First-principles data

With HSE06@PBE, we obtain for ordered Si0.5Sn0.5 [R-3m] a calculated Eg^dir of 1.012 eV.
With PBE0@PBE, we obtain for a 2D sheet of 4H-SnS2 (4 monolayers) a calculated Eg^dir of 3.033 eV. Experiment gives bulk SnS2 (P-3m1) a smallest direct gap of 2.88 eV (optical measurement).
With HSE, we obtain for ordered Si0.5Ge0.5 (010) [Amm2] (slab thickness 13.9 Å, H-passivated) a calculated Eg^dir of 1.511 eV.
Calculations on ordered In0.5Al0.5N (11-20) [P3m1] (slab thickness = 9.9 Å) with GGA-PBE yield a calculated Eg^dir of 1.129 eV. As measured, In0.5Al0.5N (alloy, wurtzite, P63mc) has an optical gap of 2.56 eV (film, sputtered on sapphire, degenerate n-type 10^20-10^21 cm-3, Burstein-Moss shifted).
With PBE0@PBE, we obtain for the (110) surface of SrCO3 [Pnma] (11.2 Å film) a calculated Eg^dir of 5.945 eV.
Calculations on ordered Mg0.5Zn0.5O (11-20) [P3m1] (slab thickness = 4.9 Å) with HSE06@PBE yield a calculated Eg^dir of 3.732 eV. Experimentally, Mg0.5Zn0.5O (alloy, P63mc) has a band gap of 4.5 eV (film).
With HSE06+D3(BJ), we obtain for wurtzite LiCl (11-20) (slab thickness = 5.9 Å) a calculated Eg^dir of 7.051 eV. When bulk LiCl (NaCl structure, Fm-3m) is measured, the band gap is 9.4 eV.
Calculations on the (010) surface of alpha-HGaO2 [Pnma] (6.0 Å film) with revTPSS yield a calculated Eg^dir of 3.160 eV. When HGaO2 (Pnma) is measured, the band gap is 4.9 eV (nanostructure, UV-vis absorption).
Calculations on Cd3SeTe2 (010) [Imm2] (slab thickness = 13.5 Å) with GGA-PBEsol yield a calculated Eg^dir of 1.097 eV.
With GGA-PBE, we obtain for KAg3Se2 (110) [C2/m] (slab thickness = 12.7 Å) a calculated Eg^dir of 1.598 eV.
Calculations on NaCuO2 [C2/m] with GLLB-SC yield a calculated Eg^dir of 1.929 eV.
Calculations on Ga3P2As [Imm2] with GGA-PBEsol yield a calculated Eg^dir of 1.302 eV.
With r²SCAN, we obtain for ilmenite-type ZnGeO3 (11-20) [R-3] (slab thickness = 10.0 Å) a calculated Eg^dir of 2.445 eV.
Calculations on a sheet of HfSSe [C2/m] (2 layers) with rev-vdW-DF2 yield a calculated Eg^dir of 0.757 eV.
Calculations on rock-salt PbTe (001) [Fm-3m] (slab thickness = 19.3 Å) with HSE yield a calculated Eg^dir of 1.405 eV. As measured, bulk PbTe (rocksalt, Fm-3m) has a smallest direct gap of 0.32 eV (300 K, direct).
Calculations on a (001) film of KI (about 10 Å thick, with Na for the outermost K) with PW91 yield a calculated Eg^dir of 3.507 eV.
With GGA-PBEsol, we obtain for α-quartz GeO2 (0001) (slab thickness = 7.7 Å) a calculated Eg^dir of 2.551 eV. Measurements on bulk GeO2 (hexagonal, quartz type, P3121) find a band gap of 6.6 eV.
With r²SCAN, we obtain for PtS2 [P-3m1] (remark: doubtful: the gap is so narrow that the bands may be crossed or inverted) a calculated Eg^dir of 0.871 eV.
Calculations on Sc2InGaO6 (10-10) [P-3m1] (slab thickness = 5.8 Å) with HSE yield a calculated Eg^dir of 3.212 eV.
With HSE06@PBE, we obtain for a sheet of In5GaSe6 [Cm] (1 layer) a calculated Eg^dir of 2.359 eV.
With HSE, we obtain for a 2D sheet of BiSbTe3 [C2/m] (2 monolayers) a calculated Eg^dir of 0.738 eV.
Calculations on Al2O3 [R-3] with PBE0@PBE yield a calculated Eg^dir of 8.490 eV. Experiment gives Al2O3 (R-3c) a band gap of 8.8 eV.
Calculations on ScZnAlO4 [R3m] with GGA-PBEsol yield a calculated Eg^dir of 2.496 eV.
With r2SCAN+D3(BJ), we obtain for Ruddlesden-Popper Ba2SnO4 (001) (slab thickness = 19.9 Å) a calculated Eg^dir of 3.134 eV.